Simulation summary

intermetallic TaFePt2 (I4/mmm, #139), FM configuration by TM => net spin moment 0.58 μ_B/atom
intermetallic ZrRuCuAl (F-43m, #216) by TM => atomic volume 15.1 Å³ per atom
C5FeO5 (C2/c), at 3 GPa by r²SCAN+D3(BJ) (remark: doubtful) => harmonic mean of the directional hole effective masses 5.321 m_e
InKP2S7 (C2, #5), under an applied pressure of 2 GPa by r²SCAN+D3(BJ) => atomic volume 22.9 Å³ per atom; vs measured: InKP2S7 (C2) at ambient pressure: volume = 24.74 Å³/atom (diffraction)
SiGe4C3 (I-42m, #121) by GFN1-xTB (tight binding) => atomic volume 15.1 Å³ per atom
intermetallic ScPt2Sn (Cmcm, #63) by DFT (LDA) (remark: doubtful: it includes the strain energy of another functional's geometry) => formation energy from the elements -0.93 eV per atom
Cu2NiO2 (C2/c), spins up-down-up-down by DFT-HSE06 => net spin moment 0.00 μ_B/atom
Al2Ga3AsNP3 (C2221, #20), (001)-plane biaxial strain: +0.5% by DFT-r2SCAN => atomic volume 18.5 Å³ per atom
α-CO, ε_[001] = -3.6%, uniaxial by DD-RSH-CAM (remark: doubtful: the cells may differ in a second way, such as a distortion that only some of them made, so their differences needn't come from the stated change) => calculated Eg^dir 12.86 eV
CrMnSe4 (chromium manganese selenide) (C2/m, #12) by PBEsol+SOC => net spin moment 0.87 μ_B/atom
LiTcO4 (Cmcm) by DFT-HSE06 => calculated electronic band gap 4.76 eV
intermetallic MgHfNi4 (F-43m, #216) by HSEsol => Poisson's ratio (Voigt–Reuss–Hill average) 0.315, polycrystalline P-wave velocity 5.407 km/s, S-wave velocity of the polycrystalline material 2.812 km/s, Debye temperature ΘD from the average sound velocity 402.3 K
CsBH2F2 (Imm2, #44) by DFT-r2SCAN => atomic volume 17.3 Å³ per atom
Pb2SbTe2Se (Pm) by r²SCAN+rVV10 => average DOS within approximately ±0.4 eV of the Fermi level 0.265 states/eV per atom
Al5P3As2 (C2, #5), using the Ga5P3As2 cell parameters by DFT-PBEsol => calculated Eg^dir 1.730 eV
AuInSe2 (R-3m) by DFT-r2SCAN => formation energy from the elements -0.28 eV per atom
SnRb2Se2O8 (R-3m, #166) by DFT-r2SCAN => atomic volume 16.1 Å³ per atom
Pb2ZrTaO6 (Fm-3m) by HSEsol+SOC => atomic volume 13.5 Å³ per atom
Pb3P2O8 (C2/m, #12) by DFT-HSE06 (remark: doubtful: it includes the strain energy of another functional's geometry) => formation energy from the elements -1.97 eV per atom; vs measured: Pb3P2O8 (C2/c): formation enthalpy = -620.3 kcal/mol, or -2.069 eV/atom (single crystal, 298 K)
Cs3TaSe4 (cesium tantalum selenide) (I-42m, #121) by DFT-HSE06 => calculated Eg^dir 3.145 eV, harmonic mean of the directional hole effective masses 2.207 m_e
SnGeSi4N8 (Pm, #6), ε_[100] = -0.5%, uniaxial by GFN1-xTB (tight binding) => atomic volume 11.8 Å³ per atom
GeC (R3m, #160) by optB88-vdW => calculated Eg^dir 3.151 eV
intermetallic Ni2AgSn6 (C2/m, #12), +1.5% (001) biaxial strain, out-of-plane dimension fixed by PET-MAD-S 1.6 (machine-learned potential) => ΔE vs. the undeformed cell 3.656 meV atom⁻¹, average in-plane stress (σxx + σyy)/2 (tensile > 0) 1.733 GPa
Ba2CdSe3 (Pnma) by DFT-r2SCAN => atomic volume 31.7 Å³ per atom; vs measured: volume = 30.79 Å³/atom (diffraction)
CsGaTe2 (cesium gallium telluride) (Ama2, #40) by PET-MAD-S 1.6 (machine-learned potential) => formation energy from the elements -0.87 eV per atom
intermetallic SrMg2Au2Pb2 (R-3m, #166), using the SrMg2Au2Sn2 cell parameters by rSCAN => average DOS within approximately ±0.2 eV of the Fermi level 0.285 states/eV per atom
Li2CaPbCl6 (lithium calcium lead chloride) (R3, #146), ε_[0001] = +1.5%, uniaxial by DFT-PBEsol => electron effective mass m* 1.09 m_e
GaIn6P2Sb5 (R3m, #160) by DFT-HSE06 => calculated electronic band gap 0.00 eV
Hg6S5Se (P31m, #157) by PET-OMat-S (machine-learned potential) => formation energy from the elements -0.13 eV per atom
SnAg2GeSi2P6 (P1, #1), ordered P1 structure with 57% unlike-atom pairs by DFT (LDA) => average DOS within approximately ±0.4 eV of the Fermi level 0.163 states/eV per atom
intermetallic ZrRh6Au2 (Immm, #71) by DFT (LDA) => average DOS within approximately ±0.2 eV of the Fermi level 1.296 states/eV per atom
intermetallic Fe4Pt3Ni (Pmmm, #47) by v2-sregTM => average DOS within approximately ±0.2 eV of the Fermi level 0.643 states/eV per atom, spin polarization around the Fermi energy -47.96 %, largest local spin magnetic moment μ_spin 3.007 Bohr magnetons